Crystal & Space group & Functional & Remark & ΔEf [eV per atom] & experiment \\
\hline
Heusler Co2GaV & - & vdW-DF-cx & - & -0.32 & formation enthalpy -113.6 kJ/mol (powder, 298 K, high-temperature direct synthesis calorimetry) \\
scheelite-type PbWO4 & I41/a & r2SCAN+rVV10, corrected for spin-orbit coupling & - & -2.04 & formation enthalpy -1121 kJ/mol, or -1.937 eV/atom (298 K, Kubaschewski's thermochemical tables) \\
defect chalcopyrite HgIn2Se4 & - & vdW-DF-cx & - & -0.41 & - \\
Cl3V & R-3 & r2SCAN & - & -1.63 & formation enthalpy -580.7 kJ/mol (298 K) \\
AlB2-type B2Cr & P6/mmm & revPBE & - & -0.35 & formation enthalpy -119.4 kJ/mol (298 K, solute-solvent drop calorimetry) \\
Heusler Fe2SnV & - & MACE-MPA-0 (a learned potential that was trained on PBE), at its own relaxed structure and not DFT's & - & -0.01 & - \\
CuRbS3Zr & Cmcm & PBE & - & -1.29 & - \\
LaOs2 & P63/mmc & r2SCAN & - & -0.07 & - \\
monoclinic As2Te3 & - & HSEsol & - & -0.01 & formation enthalpy -38 kJ/mol \\
rock-salt CsH & Fm-3m & PBE & - & -0.16 & formation enthalpy -54.2 kJ/mol (rock-salt, 298 K) \\
KBiSe2 & R-3m & rev-vdW-DF2 & - & -0.82 & - \\
Br8Nb3 & R-3m & rev-vdW-DF2 & - & -0.97 & - \\
hexagonal B2Mg & - & r2SCAN & - & -0.20 & formation enthalpy -55.66 kJ/mol (calorimetry) \\
α-Bi2O3 & - & r2SCAN+D3 & - & -1.32 & formation enthalpy -577 kJ/mol (298 K) \\
Ga4GePb4S12 & P-421c & RPBE & - & -0.57 & - \\
chalcanthite (CuSO4·5H2O) & - & rVV10 & - & -1.09 & formation enthalpy -2279.7 kJ/mol for CuSO4(H2O)5 \\
HT-CoLiO2 & - & optB88-vdW & - & -1.75 & formation enthalpy -679.6 kJ/mol, or -1.761 eV/atom (powder, 300 K) \\
CaGeO3 perovskite & Pnma & vdW-DF-cx & - & -2.42 & CaGeO3 (P-1): formation enthalpy -1280 kJ/mol (298 K, thermochemical tables) \\
orthorhombic SeSn & Pnma & HSE06+D3 & - & -0.51 & formation enthalpy -89.96 kJ/mol \\
wurtz-stannite AgCd2GaS4 & - & PBE+D3 & - & -0.58 & - \\
Cu3Au-type CrPt3 & - & r2SCAN+rVV10, corrected for spin-orbit coupling & - & -0.32 & - \\
C11b MoSi2 & - & optB88-vdW & - & -0.34 & formation enthalpy -137.1 kJ/mol (298 K, combustion calorimetry) \\
Zn2MoO4(SeO3) & P21 & r2SCAN0 & - & -1.62 & - \\
F4OW & P-1 & r2SCAN+D3 & D3 may have made this false & -2.77 & F4OW (C2/m): formation enthalpy -1414.5 kJ/mol, or -2.4434 eV/atom (298 K) \\
Au2Y & I4/mmm & r2SCAN0 & - & -0.92 & formation enthalpy -253.8 kJ/mol (high-temperature direct synthesis calorimetry) \\
Hf2La2O7 pyrochlore & - & r2SCANh & - & -3.88 & - \\
CdS4Tm2 thiospinel & - & r2SCANh & - & -2.00 & - \\
witherite (BaCO3) & - & B3LYP & - & -2.44 & formation enthalpy -1202 kJ/mol (witherite, 298 K) \\
hexagonal La2O3 & - & PBE0 & - & -3.55 & formation enthalpy -428.7 kcal/mol (hexagonal, 298.15 K) \\
Ag5IO6 & R-3c & r2SCAN+rVV10 & - & -0.31 & - \\
tetragonal scheelite BiO4V & - & vdW-DF3-opt2 & - & -2.14 & - \\
ClH4N & P-43m & r2SCAN0 & - & -0.69 & ClH4N (solid, Pm-3m): formation enthalpy -314.4 kJ/mol (298 K) \\